{"formula": "BaZnBe2O4 (barium zinc beryllium oxide)", "sg": "P-62c, no. 190", "xc": "r²SCAN", "V/N [Å³/atom]": 12.1}
{"formula": "CuV2O5 (copper vanadium oxide)", "sg": "P-1, no. 2", "xc": "r2SCANh", "V/N [Å³/atom]": 11.3}
{"formula": "chalcopyrite silver selenogallate", "xc": "r²SCAN", "V/N [Å³/atom]": 24.9, "expt.": "volume = 24.26 Å³/atom (diffraction)"}
{"formula": "Hf4C3O2", "sg": "P-3m1, no. 164", "xc": "r²SCAN", "V/N [Å³/atom]": 13.2}
{"formula": "LiBa4Ni intermetallic", "sg": "F-43m, no. 216", "xc": "r²SCAN", "V/N [Å³/atom]": 42.6}
{"formula": "LiCrVO4 (lithium chromium vanadium oxide)", "sg": "Imma, no. 74", "xc": "r2SCAN+U", "V/N [Å³/atom]": 10.1}
{"formula": "Sc2Hf7N10 (scandium hafnium nitride)", "sg": "C2/m, no. 12", "xc": "r²SCAN", "V/N [Å³/atom]": 12.0}
{"formula": "zinc-blende aluminium nitride", "xc": "HSE", "V/N [Å³/atom]": 10.4, "expt.": "AlN (P63mc): volume = 10.43 Å³/atom (diffraction)"}
{"formula": "ordered ZnSn0.5Ge0.5P2", "sg": "I-4, no. 82", "xc": "r²SCAN", "V/N [Å³/atom]": 21.2}
{"formula": "ScIrV2O8 (scandium iridium vanadium oxide)", "sg": "Pnnm, no. 58", "xc": "r2SCAN+U", "V/N [Å³/atom]": 12.5}
{"formula": "Ir3Si (iridium silicide)", "sg": "I4/mcm, no. 140", "xc": "BEEF-vdW", "V/N [Å³/atom]": 14.1}
{"formula": "Ba6Mg2Sb2Te5", "sg": "R-3m", "xc": "r2SCAN+rVV10", "V/N [Å³/atom]": 39.4}